## K4ZnSb2 (#166)
DFT (PBEsol) results
elastic tensor component C33: 34.45 GPa
elastic tensor component C44: 2.66 GPa
polycrystalline Poisson's ratio ν (Hill average): 0.312
polycrystalline longitudinal sound velocity: 2.833 km/s
polycrystalline transverse sound velocity: 1.482 km/s
Debye temperature from elastic constants: 142.3 K

## Sc3Au2Rh (#123)
DFT (PBEsol) results
elastic tensor component C33: 176.9 GPa
elastic tensor component C44: 49.52 GPa
polarization-averaged intraband plasma energy: 5.518 eV
basal-plane Drude plasma energy ħω_p: 5.915 eV
Drude plasma frequency for light polarized along c: 4.621 eV
orientationally averaged ρλ figure of merit: 9.331 10⁻¹⁶ Ω m²

## La4Al2O (#139)
DFT (PBEsol) results
elastic tensor component C33: 70.96 GPa
elastic tensor component C44: 2.69 GPa
polycrystalline Poisson's ratio ν (Hill average): 0.391

## ordered ZrW0.5Mo1.5 (#166)
DFT (PBEsol) results
elastic tensor component C33: 318.0 GPa
elastic tensor component C44: 67.39 GPa
polarization-averaged intraband plasma energy: 5.061 eV
basal-plane Drude plasma energy ħω_p: 5.126 eV
Drude plasma frequency for light polarized along c: 4.928 eV
orientationally averaged ρλ figure of merit: 11.74 10⁻¹⁶ Ω m²

## YRuIrGa2 (#119)
DFT (PBEsol) results
elastic tensor component C33: 184.8 GPa
elastic tensor component C44: 21.84 GPa
polarization-averaged intraband plasma energy: 2.733 eV
basal-plane Drude plasma energy ħω_p: 2.908 eV
Drude plasma frequency for light polarized along c: 2.344 eV
orientationally averaged ρλ figure of merit: 26.02 10⁻¹⁶ Ω m²

## Nb3TiMo4 (#123)
DFT (PBEsol) results
elastic tensor component C33: 356.7 GPa
elastic tensor component C44: 47.53 GPa
polycrystalline Poisson's ratio ν (Hill average): 0.362
polycrystalline longitudinal sound velocity: 5.796 km/s
polycrystalline transverse sound velocity: 2.694 km/s
Debye temperature from elastic constants: 358.0 K

## Hf3Se2Te4 (#164)
r2SCAN+D3(BJ) results
elastic tensor component C33: 35.71 GPa
elastic tensor component C44: 11.78 GPa
polycrystalline Poisson's ratio ν (Hill average): 0.204

## YZnP (#187)
HISS results
elastic tensor component C33: 127.1 GPa
elastic tensor component C44: 78.77 GPa
polycrystalline Poisson's ratio ν (Hill average): 0.249
polycrystalline longitudinal sound velocity: 5.554 km/s
polycrystalline transverse sound velocity: 3.212 km/s
Debye temperature from elastic constants: 403.0 K

## SrMgZrPt2 (#119)
DFT (PBEsol) results
elastic tensor component C33: 151.7 GPa
elastic tensor component C44: 21.68 GPa
polarization-averaged intraband plasma energy: 3.218 eV
basal-plane Drude plasma energy ħω_p: 3.294 eV
Drude plasma frequency for light polarized along c: 3.062 eV
orientationally averaged ρλ figure of merit: 17.36 10⁻¹⁶ Ω m²

## Be2CuAlS4 (#121)
DFT (PBEsol) results
elastic tensor component C33: 146.0 GPa
elastic tensor component C44: 65.25 GPa
polycrystalline Poisson's ratio ν (Hill average): 0.279
polycrystalline longitudinal sound velocity: 7.217 km/s
polycrystalline transverse sound velocity: 3.996 km/s
Debye temperature from elastic constants: 525.3 K

## TiBC (P63/mmc)
DFT (PBEsol) results
elastic tensor component C33: 323.9 GPa
elastic tensor component C44: 171.9 GPa
polarization-averaged intraband plasma energy: 6.976 eV
basal-plane Drude plasma energy ħω_p: 6.779 eV
Drude plasma frequency for light polarized along c: 7.354 eV
orientationally averaged ρλ figure of merit: 5.779 10⁻¹⁶ Ω m²

## Ta4N2PAs (P-6m2)
DFT (PBEsol) results
elastic tensor component C33: 392.7 GPa
elastic tensor component C44: 122.8 GPa
polycrystalline Poisson's ratio ν (Hill average): 0.328
polycrystalline longitudinal sound velocity: 5.239 km/s
polycrystalline transverse sound velocity: 2.648 km/s
Debye temperature from elastic constants: 372.1 K

## Ca3SeC3 (#187)
B3LYP results
elastic tensor component C33: 133.3 GPa
elastic tensor component C44: 26.50 GPa
polycrystalline Poisson's ratio ν (Hill average): 0.290
polycrystalline longitudinal sound velocity: 5.861 km/s
polycrystalline transverse sound velocity: 3.189 km/s
Debye temperature from elastic constants: 393.5 K

## CaNiAuSi2 (#119)
hybrid DFT (HSE06) results
elastic tensor component C33: 197.2 GPa
elastic tensor component C44: 55.96 GPa
polycrystalline Poisson's ratio ν (Hill average): 0.307
polycrystalline longitudinal sound velocity: 5.027 km/s
polycrystalline transverse sound velocity: 2.655 km/s
Debye temperature from elastic constants: 343.5 K

## HfZr4Ag (#123)
DFT (PBEsol) results
elastic tensor component C33: 141.7 GPa
elastic tensor component C44: 57.31 GPa
polycrystalline Poisson's ratio ν (Hill average): 0.338
polycrystalline longitudinal sound velocity: 4.266 km/s
polycrystalline transverse sound velocity: 2.109 km/s
Debye temperature from elastic constants: 254.9 K

## Cd3Al2Se6 (#146)
DFT (PBEsol) results
elastic tensor component C33: 74.19 GPa
elastic tensor component C44: 14.68 GPa
frequency of the highest optical mode at Γ in the computed cell: 350.7 cm^-1
polycrystalline Poisson's ratio ν (Hill average): 0.309
polycrystalline longitudinal sound velocity: 3.369 km/s
polycrystalline transverse sound velocity: 1.772 km/s

## Sc2Ru3Ir (#166)
DFT (r2SCAN) results
elastic tensor component C33: 301.9 GPa
elastic tensor component C44: 68.66 GPa
polycrystalline Poisson's ratio ν (Hill average): 0.365
polycrystalline longitudinal sound velocity: 5.448 km/s
polycrystalline transverse sound velocity: 2.514 km/s
Debye temperature from elastic constants: 332.9 K

## Mg2Zn4SeS4Te (P3)
hybrid DFT (HSE06) results
elastic tensor component C33: 102.6 GPa
elastic tensor component C44: 22.01 GPa
frequency of the highest optical mode at Γ in the computed cell: 338.6 cm^-1
formation energy referenced to the P3 phases of Mg2Zn4S5Te and Mg2Zn4Se5Te: 0.223 meV atom⁻¹
polycrystalline Poisson's ratio ν (Hill average): 0.318
polycrystalline longitudinal sound velocity: 4.933 km/s

## In2C3N6 (R32)
DFT (PBEsol) results
elastic tensor component C33: 320.7 GPa
elastic tensor component C44: 17.90 GPa
frequency of the highest optical mode at Γ in the computed cell: 2080 cm^-1
polycrystalline Poisson's ratio ν (Hill average): 0.363
polycrystalline longitudinal sound velocity: 5.926 km/s
polycrystalline transverse sound velocity: 2.747 km/s

## SnAs (#194)
DFT (PBEsol) results
elastic tensor component C33: 168.1 GPa
elastic tensor component C44: 48.37 GPa
polycrystalline Poisson's ratio ν (Hill average): 0.253
polycrystalline longitudinal sound velocity: 4.295 km/s
polycrystalline transverse sound velocity: 2.468 km/s
Debye temperature from elastic constants: 283.9 K
measured: SnAs (Fm-3m): Debye temperature = 204 K (single crystal, calorimetric, T^3 term of low-temperature specific heat)

## In4AlAs3Sb2 (R3m)
DFT (PBEsol) results
elastic tensor component C33: 97.71 GPa
elastic tensor component C44: 21.92 GPa
polycrystalline Poisson's ratio ν (Hill average): 0.296
H_V (empirical estimate): 3.658 GPa
polycrystalline longitudinal sound velocity: 3.949 km/s
polycrystalline transverse sound velocity: 2.126 km/s

## HfNb3Si2C6 (#156)
hybrid DFT (HSE06) results
elastic tensor component C33: 342.9 GPa
elastic tensor component C44: 50.72 GPa
polycrystalline Poisson's ratio ν (Hill average): 0.324
polycrystalline longitudinal sound velocity: 7.004 km/s
polycrystalline transverse sound velocity: 3.574 km/s
Debye temperature from elastic constants: 506.1 K

## Ga3B4Sb7 (#160)
DFT (PBEsol) results
elastic tensor component C33: 168.9 GPa
elastic tensor component C44: 38.26 GPa
polycrystalline Poisson's ratio ν (Hill average): 0.250
H_V (empirical estimate): 6.531 GPa
polycrystalline longitudinal sound velocity: 4.674 km/s
polycrystalline transverse sound velocity: 2.699 km/s

## NiLiZn5 (#123)
DFT (PBEsol) results
elastic tensor component C33: 110.9 GPa
elastic tensor component C44: 36.25 GPa
polycrystalline Poisson's ratio ν (Hill average): 0.345
polycrystalline longitudinal sound velocity: 4.332 km/s
polycrystalline transverse sound velocity: 2.105 km/s
Debye temperature from elastic constants: 292.5 K